r2SCAN+rVV10 gives triclinic LaBN2 (space group P-1) a calculated band gap of 2.41 eV.

G0W0 with spin-orbit coupling predicts that monoclinic Ba6SbP3 (space group P21/m) has a calculated band gap of 1.37 eV.

HSE06 gives Aurivillius-phase Nb2Bi2SrO9 (space group Cmc21) a calculated band gap of 3.64 eV. As measured, Nb2Bi2SrO9 (Cmc21) has a band gap of 3.43 eV (orthorhombic).

r²SCAN predicts that cubic MoHf (space group Pm-3m) has a calculated band gap of 0.00 eV.

an optimally tuned hybrid with spin-orbit coupling gives monoclinic double perovskite NbYSr2O6 a calculated band gap of 5.57 eV. In the lab, it shows a band gap of 3.9 eV (powder, diffuse reflectance).

r²SCAN predicts that rhombohedral Cd3K2F8 (space group R-3m) has a calculated band gap of 4.47 eV.

r²SCAN gives tetragonal SnNi6Si (space group P4/mmm) a calculated band gap of 0.00 eV.

r²SCAN predicts that Zr2CdIn3 (space group Cmmm) has a calculated band gap of 0.00 eV.

TASK gives SrZnO2 (space group P3121) a calculated band gap of 3.93 eV. As measured, SrZnO2 (Pnma) has a band gap of 3.95 eV (nanostructure, optical absorption edge).

an optimally tuned hybrid with spin-orbit coupling predicts that AgGaTe2 (space group I-42d) has a calculated band gap of 1.15 eV. Measurements on it find a band gap of 1.36 eV.

r²SCAN predicts that orthorhombic CrSc2C3 (space group Pbam) has a calculated band gap of 0.00 eV.

HSE06 gives Zn2SiO4 phase IV a calculated band gap of 4.65 eV. In experiments on Zn2SiO4 (willemite, R-3), the band gap is 5.4 eV.

HSE06 predicts that monoclinic SrP3 (space group C2/m) has a calculated band gap of 0.92 eV.

HSE06 gives monoclinic ZnMg2S3 (space group Cc) a calculated band gap of 4.14 eV.

HSE06 gives chalcopyrite MgSiAs2 a calculated band gap of 1.78 eV. As measured, it has a band gap of 1.83 eV.

evGW0 gives monoclinic Al6La4O15 (space group C2/c) a calculated band gap of 8.15 eV.

HSE06 predicts that orthorhombic TaBiO4 (space group Pnna) has a calculated band gap of 4.46 eV. In the lab, TaBiO4 (P-1) shows a band gap of 3.06 eV (powder, UV-vis diffuse reflectance).

DD-RSH-CAM with spin-orbit coupling predicts that orthorhombic Sc2BaTe4 (space group Pnma) has a calculated band gap of 0.99 eV.

r²SCAN predicts that orthorhombic TiMg4N4 (space group Cmcm) has a calculated band gap of 2.54 eV.

r²SCAN gives orthorhombic ScSe5 (space group Cmcm) a calculated band gap of 0.00 eV.

HSE06 with spin-orbit coupling gives Ca2Nb2O7 (space group Fd-3m) a calculated band gap of 2.92 eV. In experiments on Ca2Nb2O7 (phase not stated), the band gap is 4.3 eV (powder).

PBE0 predicts that tetragonal Nb2LaRb2O7Cl (space group P4/mmm) has a calculated band gap of 3.80 eV.

r²SCAN predicts that hexagonal Ti3InN2 (space group P63/mmc) has a calculated band gap of 0.00 eV.

r²SCAN predicts that YCoSi2 (space group Cmcm) has a calculated band gap of 0.00 eV.

an optimally tuned hybrid with spin-orbit coupling predicts that tetragonal NaNbO3 (space group P4/mbm) has a calculated band gap of 3.29 eV. Experiment gives NaNbO3 (Pbcm) a band gap of 3.78 eV (295 K, spectroscopic ellipsometry).

r²SCAN gives orthorhombic AlZnAsS (space group Pmn21) a calculated band gap of 2.17 eV.

HSE06 gives orthorhombic ThGdKTe6 (space group Imm2) a calculated band gap of 0.59 eV.

HSE06 gives tetragonal InO (space group I4/mmm) a calculated band gap of 1.64 eV.

r2SCAN+rVV10 gives tetragonal Cu3SiTe4 (space group I-42m) a calculated band gap of 0.00 eV.

r²SCAN gives tetragonal AlFe7 (space group I4/mmm) a calculated band gap of 0.00 eV.

r²SCAN predicts that AlTa3N4 (space group Pm-3m) has a calculated band gap of 0.00 eV.

r²SCAN predicts that tetragonal Ru5Zr2SiB2 (space group P4/mbm) has a calculated band gap of 0.00 eV.